- VAuAl [P63/mmc]: HSE12 (remark: not the ground state; without LO-TO splitting) ω_max(Γ) 308 cm-1
- beta-cristobalite silicon(IV) oxide [I-42d]: DFT-r2SCAN length of lattice vector a 4.963 Å, c lattice constant 7.325 Å, ρ_calc 2.212 g cm⁻³, mean nearest-neighbour (NN) spacing 1.613 Å, shortest Si nearest-neighbour distance 1.613 Å, distance from Si to its farthest first-shell neighbor 1.613 Å [measured: a = 5.07, c = 7.17 Å (β-cristobalite); SiO2 (moganite, C2/c): density 2.52 g/cm³]
- MgLu2GeO6 [R3], +2.4% (0001) biaxial strain, out-of-plane dimension fixed: DFT-PBEsol E_strain 16.48 meV/atom, half-trace of the in-plane stress tensor (compression negative) 9.419 GPa
- Ga5P4Sb [I-4m2]: DFT-r2SCAN calculated direct band gap 1.061 eV
- IrCoCuAl [F-43m]: DFT-HSE06 C44 113.6 GPa, highest spin moment of any atom 1.810 μ_B, isotropic Poisson ratio (VRH) 0.334
- MgZnSiO4 [Cmc21]: SevenNet-0+D3(BJ) (machine-learned potential) formation energy from the elements -2.35 eV/atom
- CsLiTe [P4/nmm]: DFT (LDA) formation energy from the elements -1.12 eV/atom
- B20 PtAl [P213], +1.6% biaxial strain in the (111) plane: optPBE-vdW electronic density of states near the Fermi level (within about 0.2 eV) 0.234 states/eV per atom, E_strain 6.262 meV/atom, half-trace of the in-plane stress tensor (compression negative) 4.054 GPa
- Nb5Fe [P4/mmm]: MEAM (force field) volume per atom 16.8 Å^3/atom
- BT2 (BaTi2O5) [C2]: DFT-PBEsol (remark: without LO-TO splitting) ω_max(Γ) 867 cm-1 [measured: highest zone-centre phonon 881.5 cm⁻¹ (confocal Raman)]
- Cs3SO4F [P-43m]: DFT-PBEsol average electron effective mass 0.45 m_0
- NbReSeTe3 [P3m1]: r²SCAN+rVV10 (remark: doubtful: two programs disagree under rVV10) electronic density of states near the Fermi level (within about 0.2 eV) 0.537 states/eV per atom, highest spin moment of any atom 0.694 μ_B